C6H5Cl2NO (P21/c): theory against experiment

Volume
- calculated, r2SCAN+rVV10: 11.52 Å³/atom
- lab: 11.86 Å³/atom (120 K, diffraction)
- lab: 12.05 Å³/atom (173 K, diffraction)